Simulation summary

1. antiperovskite Mg3AsN (Pm-3m): r2SCAN meta-GGA (remark: without LO-TO splitting) top optical phonon 556 cm⁻¹
2. Pb₃GeTe₄ (R3m, rhombohedral): r2SCAN+rVV10 volume 33 Å³ per atom
3. La₂Y₂OsI₄ (C2/c, monoclinic): r2SCAN meta-GGA volume 38 Å³ per atom
4. defect chalcopyrite ZnAl₂Se₄: r2SCAN meta-GGA electronic permittivity 5.64, lowest optical vibration at Γ 85 cm⁻¹, highest vibration at Γ, with the longitudinal shift 399 cm⁻¹, polar coupling factor 1/ε∞ − 1/ε0 0.0569
5. 1T-PtS2 (P-3m1): HSE06 hybrid DFT calculated band gap 1.4 eV [observed: band gap = 0.7 eV (powder, quoted from Hulliger)]
6. YbAl₂Ge₂ (P-3m1, trigonal): r2SCAN meta-GGA energy of formation -0.5 eV per atom
7. ordered NaBeAs₀.₅P₀.₅ (Pmmn, orthorhombic): r2SCAN meta-GGA net moment 0.0 μB per atom
8. ScMo₂B₄ (Immm, orthorhombic): r2SCAN meta-GGA energy of formation -0.7 eV per atom
9. PbSn5N8 (F-43m): DD-r2SCANH with spin-orbit coupling excess of the least direct gap over the band gap by DD-r2SCANH 0.05 eV
10. TaO2F (Pmma): r2SCAN, of the electrons alone, at long wavelengths birefringence 0.370, refractive index 1.955
11. LaRuIrBe₂ (I-4m2, tetragonal): GGA-PBEsol resistivity at 300 K 58 μΩ cm
12. Zn₂TaN₃ (Cmc2₁, orthorhombic), start: r²SCAN: G₀W₀@r2SCAN least direct gap by G0W0 from r2SCAN 3.73 eV, excess of the least direct gap over the band gap by G0W0 from r2SCAN 0.08 eV